Simulation summary

When MgCdPd3Si (R3m) is calculated with r2SCAN, the D_calc is 8.287 g/cm³, the mean NN distance is 2.567 Å, the average distance between Mg and its 16 nearest neighbours is 3.073 Å and the average distance between Cd and its 16 nearest neighbours is 3.074 Å.

When HfRuVN3 (Imm2) (with the lattice vectors of HfTiVN3) is calculated with PBEsol, the total magnetic moment per atom is 0.17 Bohr magnetons per atom.

When FePt2Ni (C2/m) is calculated with HSE06, the calculated band-gap energy is 0.00 eV.

When MgLaGa2 (P4/mmm) is calculated with MACE-MPA-0 (machine-learned potential), the arithmetic mean of the Voigt and Reuss shear moduli is 30.95 GPa, the Hill-averaged Young's modulus is 77.00 GPa, the elastic stiffness c11 is 85.97 GPa, the elastic stiffness c12 is 17.59 GPa, the elastic stiffness c13 is 41.65 GPa and the elastic stiffness c33 is 80.58 GPa.

When YScPd2 (Fm-3m) is calculated with PBEsol (remark: doubtful: two programs disagree under PBEsol), the λ_e-ph is 0.401.

We ran r2SCAN on RbTlIn2Cl4 (P2/m) (+3.6% (010) biaxial strain) and found that its lowest zone-center optical phonon frequency (negative if imaginary) is -64.30 cm-1, its average electronic part of the relative permittivity is 3.728 and its n_∞ (orientational average) is 1.931.

We ran HSE06 on MgCd4S2Se3 (R3m) and found that its volume is 27.0 A^3/atom.

We ran rev-vdW-DF2 on W4Cu (I4/mmm) and found that its formation energy from the elements is 0.26 eV/atom.

We ran r2SCAN+rVV10 on Hg5SSe3Te (R3m) and found that its formation energy from the elements is -0.20 eV/atom.

We ran PBEsol on Ta3Ru (P4/mmm) and found that its average DOS within approximately ±0.2 eV of the Fermi level is 0.440 states/eV per atom, its average v_F is 5.533 10⁵ m/s, its direction-averaged Drude plasma frequency is 5.540 eV, its bare in-plane plasma frequency ω_p,ab is 5.933 eV, its intraband plasma frequency ω_p (E ∥ c) is 4.657 eV and its ρ_0λ averaged over transport directions is 12.24 10⁻¹⁶ Ω m².

We ran HSE06 on LaYCu2O2Te2 (P4mm) and found that its calculated band-gap energy is 1.99 eV.

We ran rev-vdW-DF2 on CaAgP (P63/mmc) and found that its volume is 20.6 A^3/atom. When CaAgP (P-62m) is measured, the volume is 19.93 Å³/atom (diffraction).

We ran DD-r2SCANH on NS2O (P-1) (at 6 GPa) and found that its calculated band-gap energy is 2.85 eV.

We ran LDA on L21 FeCo2Ga and found that its volume is 10.8 A^3/atom. Experiment gives it a volume of 11.80 Å³/atom (diffraction).

When Na3LiBr4 (Pm-3m) is calculated with PBEsol (remark: doubtful: the cell and its end members may not have kept one structure), the ΔE_mix vs. Fm-3m NaBr and Fm-3m LiBr is 21.55 meV/atom.

When HgBiOSe (C2) is calculated with r2SCAN, the CBM effective mass is 0.32 m_0.

When WRuCo2 (P4/mmm) is calculated with optB88-vdW, the volume is 12.5 A^3/atom.

We ran PBEsol on Fe3RuPt4 (I4/mmm) (remark: not the ground state) and found that its average DOS within approximately ±0.4 eV of the Fermi level is 0.901 states/eV per atom, its spin polarisation in the vicinity of the Fermi level is -17.61 %, its arithmetic mean of the Voigt and Reuss shear moduli is 125.9 GPa, its Hill-averaged Young's modulus is 323.6 GPa, its maximum zone-centre phonon frequency ω_max of the modelled cell is 250.0 cm-1 and its largest atomic spin magnetic moment is 3.081 μB.

We ran PBEsol on ZnMg3S3Se (R3m) and found that its formation energy from the elements is -1.20 eV/atom.

When D022 TaPd3 (I4/mmm) is calculated with SCAN, the calculated band-gap energy is 0.00 eV.

When rock-salt PbSe (Fm-3m) (+0.5% biaxial strain in the (110) plane) is calculated with r2SCAN+rVV10, the volume is 29.1 A^3/atom. Experiment gives unstrained PbSe (Fm-3m) a volume of 28.45 Å³/atom (120 K, diffraction).

When Mg2TeSe (P4/mmm) (superlattice period 3 + 3) is calculated with r2SCAN, the volume is 23.5 A^3/atom.

We ran LAK on Ba2Mg4P2SbAs (I4mm) and found that its hole conductivity effective mass (directional harmonic mean) is 0.528 m_0.

We ran PBEsol on PdCuZnAl (P4mm) and found that its formation energy from the elements is -0.46 eV/atom.

When AlB4N5 (I-4m2) (+1% uniaxial deformation along [110]) is calculated with r2SCAN (remark: without LO-TO splitting), the ω_max(Γ) is 1206 cm-1.

We ran mBEEF on MgBe3Se4 (P63mc) and found that its hole conductivity effective mass (directional harmonic mean) is 0.561 m_0.

We ran PET-MAD-S 1.6 (machine-learned potential) on LaAuGa2Al4 (P4/mmm) and found that its arithmetic mean of the Voigt and Reuss shear moduli is 46.76 GPa, its Hill-averaged Young's modulus is 120.1 GPa, its elastic stiffness c11 is 154.6 GPa, its elastic stiffness c12 is 45.31 GPa, its elastic stiffness c13 is 71.09 GPa and its elastic stiffness c33 is 153.7 GPa.

We ran PET-OMat-S (machine-learned potential) on MgRuCuSn (F-43m) and found that its volume is 16.0 A^3/atom.

When LaTeF (P4/nmm) is calculated with PBEsol, the volume is 22.7 A^3/atom.

We ran PBEsol on La2InCuSi2 (P-6m2) (with the lattice vectors of La2AgCuSi2) (remark: doubtful: two programs disagree under PBEsol) and found that its intraband plasma frequency ω_p (E ∥ c) is 2.453 eV and its ρ_0 × λ (∥ c) is 18.34 10⁻¹⁶ Ω m².

We ran r2SCAN on CoZnSb (F-43m) and found that its average DOS within approximately ±0.2 eV of the Fermi level is 0.694 states/eV per atom, its average v_F is 5.722 10⁵ m/s, its direction-averaged Drude plasma frequency is 6.166 eV and its ρ_0λ averaged over transport directions is 7.870 10⁻¹⁶ Ω m².

When Cs2Na2Mg4AsP3 (I4mm) is calculated with PBEsol, the CBM effective mass is 0.17 m_0.